ordered ScP0.25As0.25Sb0.5 (P2/m, monoclinic) / DFT (r2SCAN) / calculated band gap: 0.00 eV
Au2Pb5 intermetallic (R-3m, rhombohedral) / MACE-MPA-0 (machine-learned potential) / shear modulus (Hill average): 7.72 GPa / Young's modulus (Hill average): 21.84 GPa / elastic constant C11: 53.67 GPa / elastic constant C12: 37.09 GPa / elastic constant C13: 38.49 GPa / elastic constant C33: 45.76 GPa
ordered CuAl0.5Ga0.5S0.5Se1.5 (P1, triclinic) / GW (G0W0@r2SCAN) / calculated smallest direct gap: 1.592 eV
ordered BeAl0.5Ga0.5SiP3 (P1, triclinic) / DFT-PBEsol / volume: 17.7 Å³/atom
PtCo3 (Pm-3m) / DFT (LDA) / density of states within about 0.2 eV of the Fermi level: 1.262 states/eV per atom / spin polarisation near the Fermi level: -51.18 % / largest spin moment on one atom: 1.604 μB / magnetocrystalline anisotropy (positive for an easy axis): 0.000 meV/atom / magnetocrystalline anisotropy per volume (positive for an easy axis): 0.000 MJ/m³ / orbital moment of the most magnetic element: 0.074 μB [experiment: PtCo3 (phase not stated): magnetic anisotropy constant 2 MJ/m³ (chemically ordered)]
sodium aluminum tantalum oxide NaAl2TaO6 (R-3, rhombohedral) / BEEF-vdW (remark: doubtful) / electron effective mass: 1.99 m_e
Ca2FeO3Cl (P4/nmm, tetragonal), -2% biaxial strain in the (001) plane / SevenNet-l3i5 (machine-learned potential) / volume: 15.4 Å³/atom [experiment: unstrained Ca2FeO3Cl (P4/nmm): volume 14.44 Å³/atom (diffraction)]
gallium oxide Ga3O (P6_322, hexagonal) / MS0 / volume: 15.3 Å³/atom